{"compound": "CoNiAl2", "space_group": "No. 4", "system": "at 9 GPa", "method": "r2SCAN+rVV10", "DOS near E_F (about ±0.2 eV) [states/eV per atom]": 0.704}
{"compound": "Fe3IrPt3Ni5", "space_group": "No. 47", "method": "MACE-MPA-0 (machine-learned potential)", "bulk elastic modulus [GPa]": 221}
{"compound": "MgS2", "space_group": "No. 166", "system": "+4.5% shear strain between [0001] and [1-100]", "method": "GGA-PBEsol", "strain energy [meV/atom]": 3.120, "shear stress [GPa]": 1.096}
{"compound": "MnFeCo", "space_group": "No. 107", "system": "+2.25% shear strain between [100] and [001]", "method": "GGA-PBE", "remark": "doubtful", "average nearest-neighbour interatomic distance [angstrom]": 2.453, "shortest Fe–X distance (X in the first shell) [angstrom]": 2.464, "maximum first-shell bond length around iron [angstrom]": 2.532}
{"compound": "ScInAlN3", "space_group": "No. 8", "system": "-3.6% biaxial strain in the (001) plane, other dimensions held", "method": "vdW-DF-C09", "calculated band gap [eV]": 2.32}
{"compound": "PtNi3", "space_group": "P2/m", "system": "at 12 GPa", "method": "GGA-PBEsol", "magnetic moment per atom [μ_B/atom]": 0.48, "experiment": "Ni0.75Pt0.25 (alloy) at ambient pressure: saturation moment per atom = 0.44 μB"}
{"compound": "Mg2Cd2S3Se", "space_group": "No. 65", "system": "+1% biaxial strain in the (010) plane", "method": "GGA-PBE", "softest optical mode frequency at q = 0 (negative if unstable) [cm^-1]": -55.98}
{"compound": "TiZrSi4", "space_group": "Amm2", "system": "on the lattice of TiVSi4", "method": "r2SCAN meta-GGA", "DOS near E_F (about ±0.2 eV) [states/eV per atom]": 0.189}
{"compound": "CaMnSi", "space_group": "No. 129", "system": "+0.75% uniaxial strain along [001]", "method": "revPBE", "DOS near E_F (about ±0.2 eV) [states/eV per atom]": 0.670, "spin polarisation of the electronic states near the Fermi level [%]": -33.07, "maximum local spin moment [μ_B]": 2.482, "experiment": "unstrained CaMnSi (P4/nmm): ordered moment = 2.84 μB (powder, for Mn, neutron diffraction)"}
{"compound": "Pb3GeO4", "space_group": "No. 8", "method": "rev-vdW-DF2", "cell volume per atom [Å^3/atom]": 18.0}
{"compound": "Ti (titanium)", "space_group": "No. 225", "method": "revPBE", "DOS near E_F (about ±0.2 eV) [states/eV per atom]": 1.771, "⟨v_F⟩ [10⁵ m/s]": 3.249, "Voigt–Reuss–Hill shear modulus [GPa]": 33.48, "aggregate Young's modulus Y (VRH) [GPa]": 91.08, "c11 [GPa]": 126.6, "c12 [GPa]": 99.60, "experiment": "Ti (P63/mmc): Young's modulus = 120 GPa (polycrystal, 99.4 wt.% purity); Ti (hexagonal, P63/mmc): shear modulus = 44 GPa"}
{"compound": "NaFeAlF6", "space_group": "Imma", "method": "PBE+U", "cell volume per atom [Å^3/atom]": 14.1}
{"compound": "ordered Sn0.125Ge0.75Si0.125", "space_group": "No. 156", "system": "-1.5% uniaxial strain along [0001]", "method": "GGA-PBEsol", "strain energy [meV/atom]": 2.396, "uniaxial stress σ (positive in tension) [GPa]": -2.098}
{"compound": "BaSnHf2O6", "space_group": "No. 25", "system": "+1.6% biaxial strain in the (001) plane", "method": "RPBE", "remark": "doubtful", "hole effective mass m_h* harmonically averaged over directions [m0]": 2.319}
{"compound": "CuAsF4", "space_group": "Cmmm", "system": "at 3 GPa", "method": "GGA-PBE", "remark": "doubtful", "DOS near E_F (about ±0.2 eV) [states/eV per atom]": 0.474}
{"compound": "BaInSb", "space_group": "No. 109", "method": "GGA-PBEsol", "density [g/cc]": 5.927, "average nearest-neighbour interatomic distance [angstrom]": 3.155, "lattice parameter a [angstrom]": 4.763, "lattice parameter c [angstrom]": 18.47, "average Sb-site bond length (3 nearest neighbors) [angstrom]": 2.921}